Calculated properties

- cubic MnRu₂Si (manganese ruthenium silicide) (space group Fm-3m), on the lattice of MnFe2Si: PBEsol net magnetic moment μ 0.70 μ_B/atom
- Ba2PbZr3O9 (space group P4/mmm): SevenNet-0 (machine-learned potential) (remark: without LO-TO splitting) highest phonon wavenumber at q = 0 (without LO–TO splitting) 736 cm⁻¹
- eta2-AlCu, -1.2% uniaxial strain along [001]: LDA mean density of states in a window of roughly ±0.2 eV centred on E_F 0.196 states/eV per atom, ΔE vs. the undeformed cell 0.988 meV/atom, stress along the uniaxial loading direction (positive for tension) -1.967 GPa
- trigonal ordered Cd₀.₈Hg₀.₂S (space group P3m1): PBEsol computed direct band gap 0.489 eV
- rock-salt YAs (space group Fm-3m): SevenNet-l3i5 (machine-learned potential) atomic volume 24.9 Å^3/atom; vs experiment: volume 24.21 Å³/atom (diffraction)
- Hf4WC5 (space group R-3m): MACE-MPA-0 (machine-learned potential) c44 223.9 GPa, Hill-averaged Poisson ratio 0.233, polycrystalline longitudinal elastic wave velocity v_l 6.645 km s⁻¹, polycrystalline transverse sound velocity 3.922 km s⁻¹, elastic-constant Debye temperature T_D 564.4 K
- orthorhombic ordered Sr₃Si₀.₅Ge₀.₅O (space group Imm2): PBEsol formation enthalpy -1.44 eV atom⁻¹
- rhombohedral Ga₇Te₁₀ (gallium telluride) (space group R32), at 4 GPa: PBEsol hole conductivity effective mass (directional harmonic mean) 1.029 m_e
- rock-salt SrSe (space group Fm-3m), +2.4% uniaxial strain along [001], other dimensions held: GLLB-SC hole conductivity effective mass (directional harmonic mean) 0.533 m_e
- tetragonal Zn₄HfSiO₈ (space group I-4): LDA average electron effective mass 0.34 m_e
- trigonal HfZr₂S₆ (hafnium zirconium sulfide) (space group P-3m1), -2.4% biaxial strain in the (10-10) plane: LDA unit-cell edge length c 8.366 angstrom, crystallographic density D_x 5.905 g/cm^3, mean nearest-neighbour (NN) spacing 2.494 angstrom, shortest Hf–X distance (X in the first shell) 2.478 angstrom, maximum distance from Hf to its first-shell neighbors 2.751 angstrom, relative change in the (10-10) interplanar spacing 1.689 %
- monoclinic ordered Hf₀.₂₅Ti₀.₇₅O₂ (space group C2/m): HSE06 computed direct band gap 3.412 eV
- tetragonal NaLuBiI (sodium lutetium bismuth iodide) (space group P4/mmm): PBEsol computed E_g 0.00 eV
- monoclinic GeSiN₂O (space group Cm): PET-MAD-S 1.6+D3(BJ) (machine-learned potential) atomic volume 12.6 Å^3/atom
- monoclinic BiNbI₈ (bismuth niobium iodide) (space group C2/m): MS2 computed E_g 0.32 eV
- Pb2TiSnO6 (space group P4/mmm), P4/mmm order with 67% unlike pairs: PBE atomic volume 13.3 Å^3/atom